According to DFT-PBE, 1T-LiTiS2 (P-3m1) (wavelength: 633, thickness: 10) has a smallest principal value of ħω_p of 1.68 eV, a width of the transparency window above the lowest plasmon of 0.00 eV, a reflectance at 633 nm of 38 %, a −ε′/ε″ (633 nm) of 0.00, a color coordinate L* of 59 and a color coordinate a* of 11.
According to DFT (r2SCAN), Li2O4W (R-3) has a magnetization M of 0.00 μB/atom.
At the r2SCAN+rVV10 level, AsBr6Cs2Tl (R-3) shows a density of 4.64 g cm⁻³ and a cohesive energy of 2.82 eV per atom.
At the hybrid DFT (HSE06) level, BePtSe2 (P42/mmc) shows a theoretical smallest direct gap of 2.22 eV.
According to r2SCAN+rVV10, Ag3IrS6Ta2 (R-3m) has a V/N of 18.9 Å³/atom.
According to DFT (r2SCAN), CaGe2Pt2 (I4/mmm) has a density of 10.08 g cm⁻³, a decomposition energy (negative if stable) of 69 meV atom⁻¹, a cohesive energy of 5.02 eV per atom and an electronic density of states at the Fermi level N(EF) of 0.47 per eV per atom.
According to DFT-PBE, FeGe2Tc4V (P4/mmm) has a magnetization M of 0.00 μB/atom.
At the DFT-PBEsol level, Ca2Cu2K (P-6m2) shows a magnetization M of 0.00 μB/atom.
At the r2SCAN with spin-orbit coupling level, half-Heusler BiNiY shows a valley splitting at the valence band maximum (r2SCAN) of 0.000 meV.
According to r2SCAN, averaged at 300 K, AgH2PSe2 (C2/m) has an average hole effective mass of 0.90 m_0.
According to DFT (r2SCAN), MoBeB (Cmcm) has a magnetization M of 0.00 μB/atom.
At the r2SCAN, with a core hole level, ScO(OH)·H2O (P21) (element: O) shows a site-averaged oxygen 1s XPS binding energy calculated with a core hole of 529.14 eV and a maximum O 1s BE difference between sites of 2.73 eV.
At the hybrid DFT (HSE06) level, BrCl3La4O4 (P4mm) shows a theoretical Eg of 5.55 eV.
At the hybrid DFT (HSE06) level, BaTl (Pm-3m) shows a magnetization M of 0.00 μB/atom.
According to r2SCAN+rVV10, vulcanite CuTe (Pmmn) has a ΔHf of -0.07 eV per atom. As measured, it has a formation enthalpy of -23.19 kJ/mol (powder, 298 K, high-speed emf).
At the DFT (r2SCAN) level, Na2CdZnF6 (R3) shows a ΔHf of -2.71 eV per atom.
At the r2SCAN+rVV10 level, HgNbO3 (P-3) shows an electron band mass of 1.04 m_0.
According to DFT (r2SCAN), chalcopyrite CdSiAs2 (I-42d) has a density of 5.04 g cm⁻³, a decomposition energy (negative if stable) of -48 meV atom⁻¹ and a cohesive energy of 3.07 eV per atom. Experiment gives CdSiAs2 (I-42d) a density of 5.117 g/cm³ (chalcopyrite, X-ray).
According to DFT (r2SCAN), PbHfO3 (Ima2) has a maximum eigenvalue of the hole effective-mass tensor of 1.65 m_0, a VB1–VB2 splitting at the VBM of 0.56 eV, a smallest splitting between the lowest and next conduction bands near the conduction band minimum of 1.25 eV and a minimum splitting between the top two valence bands near the VBM of 0.44 eV.
According to DFT (r2SCAN), Dy2S6Sc3 (C2/c) has a width of the transparency window above the lowest plasmon of 0.00 eV, a width of the photon-energy range with indefinite permittivity of 0.00 eV, a chroma in the L*a*b* color space of 30, a color coordinate L* of 40, a color coordinate a* of 30 and a CIE 1976 colour parameter b* of 4.
At the r2SCAN+rVV10 level, IInPb3S3 (P3m1) shows a V/N of 29.4 Å³/atom.
At the DFT (r2SCAN) level, L12 Fe3Ni (Pm-3m) shows a theoretical Eg of 0.00 eV.
At the DFT (r2SCAN) level, Rb2UZrO6 (P4mm) (remark: without LO-TO splitting) shows a highest Γ-point phonon frequency of 766 1/cm.
According to DFT-PBEsol, Mg2Pd5Hg2Cd (P4/mmm) has an average linear CTE at 300 K from full quasi-harmonic PBEsol calculations of 17.0 10⁻⁶/K and a PBEsol thermal expansion mode cancellation ratio −α_neg/α_pos at 300 K of 0.0 %.
At the DFT-PBEsol level, C2CaNa2O6 (P1) shows an optical permittivity ε_opt of 2.54, a lowest optical phonon frequency at Γ of 65 1/cm, a highest zone-centre vibrational frequency including the LO shift of 1566 1/cm and a polar coupling factor 1/ε(∞) − 1/ε(0) of 0.282.
According to DFT (r2SCAN), AlNb2Sn3Zr3 (P63/mcm) has a theoretical Eg of 0.00 eV.
At the isotropic Eliashberg theory in PBEsol level, AlP2 (Pa-3) shows a Tc (isotropic Migdal–Eliashberg) of 2.7 K.
At the linear response in PBEsol level, Zr2Te (P4/nmm) shows a λep of 0.20.
According to r2SCAN+U, Cr5O12 (R-3) has a V/N of 14.6 Å³/atom.
According to r2SCAN+rVV10 with independent particles and HSE06's gap, MoP4Si2 (P63/mmc) has an ion-clamped dielectric constant within the independent-particle approximation (IPA) of 12.84, a polarization-dependent absorption edge shift of 0.57 eV, a photovoltaic efficiency limit for an absorber thickness of 500 nm of 31.3 % and an α at λ = 589 nm of 10.58 per μm.
At the DFT (r2SCAN) level, CeHgN2 (R-3m) (temperature: 300) shows a four-phonon contribution to the total scattering rate of heat-carrying phonons at 300 K (BTE, r2SCAN) of 10 % and a mean free path above which phonons carry half of the heat at 300 K (Boltzmann transport, r²SCAN) of 93.9 nm.
At the DFT (r2SCAN) level, O3PoRb2 (P21/c) shows a density of 5.39 g cm⁻³, a decomposition energy (negative if stable) of -130 meV atom⁻¹ and a cohesive energy of 3.48 eV per atom.